hexagonal Rb-Au compound RbAu$_5$ (P6/mmm) / rev-vdW-DF2 / density of states within about 0.2 eV of the Fermi level 0.225 states/eV per atom
tetragonal zinc indium tin antimonide ZnIn$_2$SnSb$_4$ (I$\bar{4}$2m) / DFT-PBEsol / volume 33 Å³/atom
Cd4ZnSe2Te3 (R3m) / DFT (r2SCAN) / lowest optical phonon at the zone centre (negative if imaginary) 22.16 cm⁻¹ / mean lattice thermal conductivity at 300 K 3.808 W/(m K) / lattice thermal conductivity across the c axis at 300 K 4.118 W/(m K) / mean lattice thermal conductivity at 300 K with a single isotope of each element 3.856 W/(m K)
tetragonal Y-Ru-Co-Ni compound Y$_8$Ru$_2$CoNi (P422) / hybrid DFT (HSE06) / density of states within about 0.4 eV of the Fermi level 0.825 states/eV per atom / highest zone-centre vibration of the computed cell 186.7 cm⁻¹ / energy of mixing from Y4RuCo and Y4RuNi in the I422 structure -2.060 meV/atom
trigonal thallium gallium aluminum phosphide TlGa$_3$Al$_2$P$_6$ (P3m1) / DFT-PBEsol / formation energy -0.3 eV/atom
hexagonal SiO$_2$ (silica) (P6$_3$22) / non-SCC DFTB (tight binding) / volume 15 Å³/atom; vs experimental value: SiO2 (P3221): volume 12.55 Å³/atom (diffraction)
rhombohedral indium tungsten oxide In$_6$WO$_{12}$ (R$\bar{3}$), -1.2% uniaxial strain along [0001] / PBE0 / calculated band gap 4.5 eV
rhombohedral CdSe (cadmium selenide) (R3m) / GW (G₀W₀@r²SCAN) / calculated smallest direct gap 1.414 eV; vs experimental value: CdSe (hexagonal, P63mc): band gap 1.7 eV
tetragonal V-W compound VW$_7$ (P4/mmm) / PET-OMAD-S (machine-learned potential) / shear modulus (Hill average) 113.1 GPa / Young's modulus (Hill average) 299.2 GPa / elastic constant C11 433.9 GPa / elastic constant C12 198.6 GPa / elastic constant C13 208.3 GPa / elastic constant C33 429.1 GPa
monoclinic Cu$_2$In$_2$SSe$_3$ (C2) / DFT (LDA) / volume 23 Å³/atom
trigonal BaTiP$_2$S$_8$ (P$\bar{3}$), +4.5% biaxial strain in the (0001) plane / DFT (r2SCAN) / lowest optical phonon at the zone centre (negative if imaginary) 40.57 cm⁻¹
monoclinic thallium gallium phosphide Tl$_3$GaP$_4$ (Pm) / DFT (r2SCAN) / density 6.550 g/cm³ / mean distance to the nearest neighbour 2.490 Å / lattice constant a 6.843 Å / lattice constant b 4.143 Å / lattice constant c 7.214 Å / β of the conventional cell 90.01 °
monoclinic MgHg$_2$Se$_2$Te (Cm) / DFT-PBEsol / volume 30 Å³/atom
hexagonal In-Ti compound InTi$_5$ (P$\bar{6}$m2), at 10 GPa / hybrid DFT (HSE06) / volume 17 Å³/atom
orthorhombic yttrium germanide YGe$_3$ (Cmcm), +2.4% biaxial strain in the (010) plane / hybrid DFT (HSE06) / lowest optical phonon at the zone centre (negative if imaginary) -44.01 cm⁻¹
PbGe2Te3 (Cm), +2% biaxial strain in the (001) plane / DFT-PBEsol (remark: without LO-TO splitting) / highest zone-center phonon frequency 139 cm-1
rhombohedral HgO (mercuric oxide) (R3m), on the lattice of CdO / TASK / density of states within about 0.2 eV of the Fermi level 0.062 states/eV per atom
rhombohedral strontium bismuth tin oxide SrBi$_2$SnO$_6$ (R3), at 4 GPa / optB88-vdW / calculated smallest direct gap 3.094 eV
orthorhombic HfZrO$_4$ (HZO) (Pmn2$_1$) / TM / formation energy -3.6 eV/atom
tetragonal Mo-Ni-Al compound MoNi$_6$Al (P4/mmm) / HISS / volume 11 Å³/atom
stannite Cu$_2$CdSiTe$_4$ (I$\bar{4}$2m), +2% biaxial strain in the (110) plane / hybrid DFT (HSE06) / calculated band gap 1.1 eV
cubic Ir-Sn compound IrSn$_2$ (Fm$\bar{3}$m) / MS0 / volume 21 Å³/atom; vs experimental value: volume 21.22 Å³/atom (diffraction)
InAlO3 (R3m), +1.5% uniaxial strain along [11-20] / PBEsol+D3(BJ) / calculated band gap 2.1 eV
HfHgCu4 (F-43m) / DFT-PBEsol / lowest optical phonon at the zone centre (negative if imaginary) 107.7 cm⁻¹